Calculated properties

Q: What does r²SCAN give for Ba2 C1 Mn1 O5 in Pc?
A: The calculated minimum direct band gap is 1.56 eV.

Q: What does r²SCAN give for TlMoO4 in I41/a (no spin)?
A: The V/N is 14.0 Å3/atom.

Q: What does r²SCAN give for Li5MnN4 in P-42m?
A: The ΔE_f is -0.49 eV atom⁻¹.

Task: estimate the r²SCAN result for Ni2 Sn1 Tm1 in P6_3/mmc (remark: 4f moments left out).
Answer: total magnetic moment per atom 0.00 μ_B/atom

Task: estimate the r²SCAN result for Ag1 Bi1 Na2 O4 in P2_1/m.
Answer: V/N 14.2 Å3/atom

Q: What does r2SCAN+rVV10 give for Hf1 S1 Se1 in P-3m1?
A: The calculated density is 6.74 g/cm³ and the energy relative to competing phases is 2 meV per atom.

Q: What does r2SCAN+rVV10 give for Ga2 Mn2 Pt1 in R-3m?
A: The V/N is 14.4 Å3/atom.

Task: estimate the r²SCAN result for BaTiO3 in I-43m.
Answer: total magnetic moment per atom 0.00 μ_B/atom

In the lab, Sr3V2O8 (R-3m) shows an optical gap of 3.85 eV (rhombohedral, fundamental absorption boundary, optical absorption).
Q: What does HSE06 give for Sr3V2O8 in R-3m?
A: The calculated bandgap energy is 5.29 eV.

Q: What does G0W0 from r2SCAN give for Ca2 S4 Sn1 Sr1 in Pmn2_1 (start: r²SCAN)?
A: The smallest direct quasiparticle gap from G0W0 on top of r2SCAN is 1.39 eV and the direct QP gap minus fundamental QP gap (G_0W_0 from r2SCAN) is 0.00 eV.

Q: What does HSE06 give for LiV3O4 in I4/mmm?
A: The total magnetic moment per atom is 0.00 μ_B/atom.

Q: What does r²SCAN give for CdInIrS4 in Imma?
A: The ΔE_f is -0.69 eV atom⁻¹.

Q: What does r2SCAN+D4 give for (C2H8N)2(Br2)Br2 in P-1?
A: The total magnetic moment per atom is 0.00 μ_B/atom.

Task: estimate the r2SCAN0 result for F3 Li1 Ra1 in Pm-3m.
Answer: calculated bandgap energy 10.37 eV

Q: What does r²SCAN give for Ca1 Fe2 O6 Sn1 in C2/c?
A: The energy relative to competing phases is 19 meV per atom.

Task: estimate the r2SCAN+U result for Ni1 O6 Rh1 Sr2 in Fm-3m.
Answer: V/N 12.0 Å3/atom

Task: estimate the r²SCAN result for Cs3 Li2 Mn3 Se6 in F222.
Answer: V/N 28.3 Å3/atom

Experiment gives BaTe (Fm-3m) a volume of 42.62 Å³/atom (diffraction).
Q: What does r²SCAN give for rock-salt barium monotelluride in Fm-3m?
A: The V/N is 44.1 Å3/atom.

Task: estimate the r²SCAN result for the (111) surface of B33 HfNi in Cmcm (no spin).
Answer: surface formation energy 1.97 J m-2

Task: estimate the PBE result for As2 Ca1 In2 in R-3m.
Answer: ΔE_f -0.60 eV atom⁻¹

Task: estimate the PBEsol result for H6 Ir1 Mg1 Rh1 in I4mm.
Answer: calculated density 6.96 g/cm³ and total DOS at the Fermi energy 0.20 per eV per atom

Task: estimate the r²SCAN result for Fe2 Ni3 O9 Te1 in P6_3cm.
Answer: calculated bandgap energy 0.75 eV

Task: estimate the r2SCAN+U+rVV10 result for Co1 I6 Pt1 in C2.
Answer: calculated minimum direct band gap 1.09 eV

Q: What does HSE06 give for K1 Rb1 S1 in Pnma?
A: The calculated bandgap energy is 3.40 eV.